Within r2SCAN, by a search for non-collinear orders, Cu2Mn3Se4 in P-43m is found to have a net magnetisation with non-collinear spins allowed of 0.00 μB per formula unit.
CuWSi in Cmcm was studied in r²SCAN, where its D_calc equals 12.14 g cm⁻³ and its Fermi-level density of states equals 0.38 per eV per atom.
Co11Cr4H15 in I4/m was studied in r²SCAN, where its maximum local magnetic moment equals 2.15 Bohr magnetons, its volume magnetization μ0M equals 0.00 T, its unsigned degree of spin polarisation at EF equals 0.00 % and its E(lowest non-FM order) − E(FM) equals -36 meV per magnetic atom.
Within r2SCAN+U+rVV10, α-SnO in P4/nmm is found to have an atomic volume of 17.2 Å^3/atom. Measurements on it find a volume of 17.48 Å³/atom (diffraction).
Within r²SCAN, CuMnP in R-3m is found to have an atomic volume of 14.6 Å^3/atom.
Within r²SCAN, Zn2Mg2SiN4 in Pbca is found to have an atomic volume of 11.3 Å^3/atom.
AlCd4PTe4 in P21 was studied in r2SCAN+rVV10, where its formation enthalpy equals -0.53 eV per atom.
Within r2SCAN+U+rVV10, V2WO7 in Imm2 is found to have a magnetization M of 0.00 μB/atom.
trigonal Mg3As2 was studied in r²SCAN, where its magnetization M equals 0.00 μB/atom.
Within r2SCAN+rVV10, VTa2 in Cmmm (remark: the magnetic order is undecided) is found to have a maximum local magnetic moment of 0.80 Bohr magnetons, a volume magnetization μ0M of 0.00 T, an unsigned degree of spin polarisation at EF of 0.00 % and an E(lowest non-FM order) − E(FM) of -1.7 meV per magnetic atom.
SnSc2Te5 in C2/m was studied in r2SCAN+rVV10, where its atomic volume equals 31.5 Å^3/atom.
Within r2SCAN+rVV10, GaAlTeSe2 in Cc is found to have an atomic volume of 26.7 Å^3/atom.